{"compound": "SnSiS₂Se₂", "space_group": "C2", "method": "DFT-PBEsol", "mean electronic relative permittivity": 6.750, "long-wavelength refractive index (mean over directions)": 2.598}
{"compound": "SbBiSeTe₂", "space_group": "R3m", "system": "free-standing 2D crystal, 3 layers thick", "method": "PBE+D3(BJ)", "remark": "doubtful: the gap is so narrow that the bands may be inverted", "mean electron mass [electron masses]": 0.08}
{"compound": "ordered In₀.₅Sc₀.₅N", "space_group": "P3m1", "system": "neutral interstitial In, relative to the pure elements, supercell of 36 atoms", "method": "DFT-PBEsol", "defect formation energy [eV]": 5.43}
{"compound": "Nb₅Te₂S₂", "space_group": "C2/m", "method": "DFT-PBEsol", "calculated band gap [eV]": 0.00}
{"compound": "Na₂H₈AsPO₁₀", "space_group": "Pm", "method": "DFT-PBEsol", "remark": "doubtful", "hole mass (harmonic mean over directions) [m_e]": 9.114}
{"compound": "AuIn₂Sn₂(010) slab", "space_group": "Fmm2", "system": "film 9.7 angstroms in thickness", "method": "PET-OMAD-S (machine-learned potential)", "remark": "doubtful", "surface energy [J/m²]": 0.43}
{"compound": "Ti₅CN₄", "space_group": "C2/m", "system": "neutral Ti vacancy (next to 2 C and 4 N), relative to the pure elements, supercell of 30 atoms", "method": "DFT (LDA)", "remark": "doubtful: it includes the strain energy of another functional's geometry", "defect formation energy [eV]": 5.32}
{"compound": "FeI₂", "system": "Ga substitutional on Fe in a sheet, +0.5% in-plane biaxial strain, 25% Ga doping", "method": "WC", "remark": "not the ground state", "spin polarisation near the Fermi level [%]": -78.80, "net spin moment of the cell [μB]": 11.52, "largest spin moment on one atom [μB]": 3.388}
{"compound": "NbSiAs", "space_group": "P4/nmm", "system": "neutral As vacancy, 24-atom cell, from the pure elements", "method": "PET-OMAD-S (machine-learned potential)", "defect formation energy [eV]": 2.30}
{"compound": "Fe₂OSe", "space_group": "Cmmm", "method": "DFT-PBEsol", "lattice constant a [Å]": 5.423, "lattice constant b [Å]": 5.439, "lattice constant c [Å]": 3.574}
{"compound": "Fe₇NiB₄", "space_group": "Amm2", "method": "DFT (LDA)", "density of states within about 0.4 eV of the Fermi level [states/eV per atom]": 0.948, "spin polarisation near the Fermi level [%]": -13.29, "largest spin moment on one atom [μB]": 1.826}
{"compound": "ZrGa₃", "system": "(100) slab, thickness ≈ 10 Å", "method": "DFT-PBE", "density of states within about 0.2 eV of the Fermi level [states/eV per atom]": 0.596}
{"compound": "Sc₆GaTe₂", "space_group": "P-62m", "method": "SCAN", "remark": "doubtful: it includes the strain energy of another functional's geometry", "energy of formation [eV per atom]": -0.80}
{"compound": "alpha-quartz SiO2", "space_group": "P3221", "system": "(0001) surface, 9.1 Å film", "experiment": "SiO2 (quartz, P3121): mean surface energy = 0.78 J/m² (powder)", "method": "DFT-PBE", "remark": "doubtful: it includes the strain energy of another functional's geometry", "surface energy [J/m²]": 2.19}
{"compound": "Sr2MgH6", "space_group": "P-3m1", "system": "neutral H vacancy, 27-atom cell, from the pure elements", "method": "DFT-PBEsol", "defect formation energy [eV]": 1.25}
{"compound": "ZrN", "space_group": "P6₃/mmc", "system": "C substitutional on N, dopant: C, 5.56%", "method": "DFT-r2SCAN", "density of states within about 0.4 eV of the Fermi level [states/eV per atom]": 0.259}
{"compound": "R-Nb2O5", "space_group": "C2/m", "system": "(100) surface, 12.9 Å film", "method": "DFT-PBEsol", "mean distance to the nearest neighbour [Å]": 1.865, "distance between the film's outermost nuclei [Å]": 10.97, "shortest distance between two atoms [Å]": 1.791}
{"compound": "MnP-type MoAs", "space_group": "Pnma", "system": "(001) surface, 12.8 Å film", "method": "DFT-PBEsol", "surface energy [J/m²]": 2.06}
{"compound": "Co₂CuAg", "space_group": "P-6m2", "method": "SCAN", "density of states within about 0.4 eV of the Fermi level [states/eV per atom]": 0.547, "spin polarisation near the Fermi level [%]": -49.43, "largest spin moment on one atom [μB]": 1.932}
{"compound": "Pd(001) slab", "space_group": "Fm-3m", "system": "film 5.9 angstroms in thickness", "experiment": "Pd (fcc, Fm-3m): mean surface energy = 2.1 J/m²", "method": "SevenNet-0 (machine-learned potential)", "surface energy [J/m²]": 1.41}
{"compound": "hexagonal delafossite CuScO₂", "experiment": "volume = 12.79 Å³/atom (250 K, diffraction)", "method": "rigid-ion Morse (force field)", "volume [Å³ per atom]": 12.7}
{"compound": "ordered Zr₀.₅Ti₀.₅Si(010) slab", "space_group": "P2₁/m", "system": "film 5.6 angstroms in thickness", "method": "DFT (LDA)", "calculated band gap [eV]": 0.00}
{"compound": "CsCNS", "space_group": "Pnma", "method": "DFT-PBE", "calculated smallest direct gap [eV]": 4.315}
{"compound": "lautite (CuAsS)", "system": "(100) face, film 5.6 angstroms in thickness", "method": "MACE-MPA-0 (machine-learned potential)", "surface energy [J/m²]": 0.33}